First-principles data

| Crystal | Space group | observed | Theory | Remark | E_form [eV/atom] |
|---|---|---|---|---|---|
| AgInTe2 | R3m | AgInTe2 (I-42d): formation enthalpy = -123 kJ/mol | PBE | - | -0.24 |
| Be3LaYAs4 | P-6m2 | - | MACE-MPA-0 (machine-learned potential) | - | -0.57 |
| zinc-blende gallium(III) antimonide | F-43m | formation enthalpy = -42 kJ/mol (298 K, thermochemical tables) | PBE+rVV10L | doubtful: it includes the strain energy of another functional's geometry | -0.12 |
| orthorhombic LaIn2Ga4 | Cmm2 | - | PBEsol | - | -0.32 |